Computed values

Crystal & Symmetry & System & Functional & Remark & Result & measured \\
\hline
CrI3 & P-31m & - & r2SCAN+D3(BJ) & - & lattice constant a 6.887 Å; lattice constant c 6.786 Å & - \\
Pd13Pt3 & Amm2 & - & DFT (r2SCAN) & - & lattice constant a 7.811 Å; lattice constant b 7.825 Å; lattice constant c 7.831 Å & - \\
SrRu2GeP & I4mm & Ca substituting for Sr, 11.1% Ca & DFT (r2SCAN) & - & lattice constant a 4.165 Å; lattice constant c 10.53 Å; mean distance from the doped site to its 22 nearest neighbours 3.487 Å; change in volume per atom -1.109 % & - \\
Ruddlesden–Popper Sr3Ti2O7 & I4/mmm & In substituting for Sr (12-fold site), 1 in 6 & DFT (r2SCAN) & - & lattice constant a 3.925 Å; lattice constant c 20.40 Å; mean distance from the doped site to its 12 nearest neighbours 2.810 Å; change in volume per atom 0.914 % & - \\
Ni4Pd3 & R3m & - & DFT-PBEsol & - & lattice constant a 2.625 Å; lattice constant c 43.69 Å & - \\
In6P2AsSb3 & Pm & Bi-on-Sb substitution (Bi_{Sb}) (site 3 of 3), 1 in 6 & DFT (r2SCAN) & - & lattice constant a 7.712 Å; lattice constant b 4.437 Å; lattice constant c 10.88 Å; mean distance from the doped site to its 4 nearest neighbours 2.852 Å; change in volume per atom 0.749 % & - \\
B20 RuGe & P213 & C substituting for Ge, 1 in 16 & DFT (r2SCAN) & - & lattice constant a 4.836 Å; mean distance from the doped site to its 13 nearest neighbours 2.746 Å; change in volume per atom -1.115 % & - \\
SrYO2I & I4mm & - & DFT (r2SCAN) & - & lattice constant a 4.108 Å; lattice constant c 13.48 Å; density 4.899 g/cm³; mean distance to the nearest neighbour 2.542 Å; mean distance from Y to its 4 nearest neighbours 2.202 Å & - \\
BiMnO4 & Cmmm & - & DFT (r2SCAN) & - & lattice constant a 6.618 Å; lattice constant b 6.647 Å; lattice constant c 3.263 Å & - \\
TiAl2 & P2/m & - & DFT (r2SCAN) & - & lattice constant a 3.909 Å; lattice constant b 3.992 Å; lattice constant c 6.344 Å; density 3.590 g/cm³; mean distance to the nearest neighbour 2.720 Å; mean distance from Ti to its 12 nearest neighbours 2.821 Å & TiAl2 (I41/amd): density = 3.512 g/cm³ (X-ray density) \\
V2Ti & P63/mmc & - & DFT (r2SCAN) & - & lattice constant a 5.058 Å; lattice constant c 7.968 Å; density 5.634 g/cm³; mean distance to the nearest neighbour 2.597 Å; shortest distance between two atoms 2.449 Å & - \\
TaO2F & Imma & - & DFT (r2SCAN) & - & lattice constant a 5.615 Å; lattice constant b 7.665 Å; lattice constant c 5.638 Å & - \\
In3Pd3Mg & R-3m & Ag-on-In substitution (Ag_{In}), 1 in 12 & DFT (r2SCAN) & - & lattice constant a 9.085 Å; lattice constant c 5.553 Å; mean distance from the doped site to its 6 nearest neighbours 2.834 Å; change in volume per atom -0.702 % & - \\
Sb4S2SeTe3 & Cm & - & r2SCAN+D3(BJ) & - & lattice constant a 19.86 Å; lattice constant b 4.093 Å; lattice constant c 7.194 Å; density 5.800 g/cm³; mean distance to the nearest neighbour 2.800 Å; β of the conventional cell 97.22 ° & - \\
VHf2Te6 & C2/m & - & r2SCAN+D3(BJ) & - & lattice constant a 17.80 Å; lattice constant b 3.853 Å; lattice constant c 8.257 Å; density 7.257 g/cm³; mean distance to the nearest neighbour 2.814 Å; β of the conventional cell 108.6 ° & - \\
AlMo5Nb6 & C2/m & Sc-on-Nb substitution (Sc_{Nb}) (next to 2 Al, 6 Mo and 6 Nb), 1 in 12 & DFT (r2SCAN) & - & lattice constant a 7.905 Å; lattice constant b 13.75 Å; lattice constant c 4.533 Å; mean distance from the doped site to its 14 nearest neighbours 3.001 Å; change in volume per atom 0.470 % & - \\
2H-MoTe2 & P63/mmc & - & r2SCAN+rVV10 & - & lattice constant a 3.547 Å; lattice constant c 14.22 Å & a = 3.519, c = 13.963 Å (2H hexagonal, powder, 300 K, X-ray pair distribution function refinement) \\
Rh3ZrB & Pm-3m & Pd-on-Rh substitution (Pd_{Rh}), 1 in 24 & DFT (r2SCAN) & - & lattice constant a 4.114 Å; mean distance from the doped site to its 2 nearest neighbours 2.072 Å; change in volume per atom 0.313 % & - \\
Sc2SrTe4 & P21/m & S-on-Te substitution (S_{Te}) (next to 3 Sc), 1 in 16 & DFT (r2SCAN) & - & lattice constant a 4.247 Å; lattice constant b 14.59 Å; lattice constant c 7.239 Å; mean distance from the doped site to its 3 nearest neighbours 2.628 Å; change in volume per atom -1.859 % & - \\
α-TeO2 & P41212 & - & DFT-PBEsol & - & lattice constant a 4.837 Å; lattice constant c 7.468 Å; density 6.068 g/cm³; mean distance to the nearest neighbour 1.911 Å; shortest distance between two atoms 1.911 Å & a = 4.81, c = 7.613 Å (paratellurite, tetragonal), density = 6 g/cm³ (α (paratellurite), single crystal) \\
RuOsP4 & P2/m & - & DFT (r2SCAN) & - & lattice constant a 5.107 Å; lattice constant b 2.922 Å; lattice constant c 5.906 Å; density 7.823 g/cm³; mean distance to the nearest neighbour 2.279 Å; β of the conventional cell 90.06 ° & - \\
Sr2Ag4BiSb3 & P-4m2 & Ge substituting for Sb (4-fold site), 1 in 12 & DFT (r2SCAN) & - & lattice constant a 4.668 Å; lattice constant c 12.13 Å; mean distance from the doped site to its 4 nearest neighbours 2.726 Å; change in volume per atom -1.205 % & - \\
Sr2NiZn2P3 & P63/mmc & - & DFT (r2SCAN) & - & lattice constant a 4.012 Å; lattice constant c 23.16 Å & - \\
Cu2Ba3Cs2Sb2S10 & P-1 & Sn-on-Sb substitution (Sn_{Sb}), 1 in 4 & DFT (r2SCAN) & - & lattice constant a 7.507 Å; lattice constant b 8.996 Å; lattice constant c 9.467 Å; mean distance from the doped site to its 3 nearest neighbours 2.519 Å; change in volume per atom 0.545 % & - \\
SnPb3Se4 & P4/mmm & - & hybrid DFT (HSE06) & - & lattice constant a 4.335 Å; lattice constant c 12.30 Å; density 7.588 g/cm³; mean distance to the nearest neighbour 3.048 Å; shortest distance between two atoms 3.030 Å & - \\
Mg3VRh4 & R-3m & - & DFT (r2SCAN) & - & lattice constant a 4.336 Å; lattice constant c 21.08 Å; density 7.773 g/cm³; mean distance to the nearest neighbour 2.578 Å; shortest distance between two atoms 2.511 Å & - \\
Cu2AuPt9 & P4/mmm & Zn-on-Au substitution (Zn_{Au}), 1 in 4 & DFT (r2SCAN) & - & lattice constant a 3.892 Å; lattice constant c 11.72 Å; mean distance from the doped site to its 12 nearest neighbours 2.764 Å; change in volume per atom -0.550 % & - \\
C-type Sc2O3 & - & Ca-on-Sc substitution (Ca_{Sc}) (site 1 of 2), 1 in 16 & DFT (r2SCAN) & - & lattice constant a 9.885 Å; mean distance from the doped site to its 6 nearest neighbours 2.297 Å; change in volume per atom 1.522 % & - \\
Mg2SSe & I-42d & I substituting for S, 10% I & DFT (r2SCAN) & - & lattice constant a 5.842 Å; lattice constant c 11.70 Å; mean distance from the doped site to its 4 nearest neighbours 2.895 Å; change in volume per atom 2.183 % & - \\
Ti4Pt3NiGe4 & R3m & Co substituting for Ni, 1 in 4 & DFT (r2SCAN) & - & lattice constant a 4.147 Å; lattice constant c 40.79 Å; mean distance from the doped site to its 8 nearest neighbours 2.455 Å; change in volume per atom -0.052 % & - \\
Co3Si & P63/mmc & Li substituting for Si, 16.7% Li & DFT (r2SCAN) & doubtful: the cells may be in different spin or electronic states, so their differences needn't come from the stated change & lattice constant a 4.927 Å; lattice constant c 4.045 Å; mean distance from the doped site to its 12 nearest neighbours 2.461 Å; change in volume per atom 4.961 % & - \\
FeSb4 & C2 & Pt-on-Fe substitution (Pt_{Fe}), 1 in 6 & DFT (r2SCAN) & - & lattice constant a 6.074 Å; lattice constant b 12.33 Å; lattice constant c 6.603 Å; mean distance from the doped site to its 6 nearest neighbours 2.706 Å; change in volume per atom 2.329 % & - \\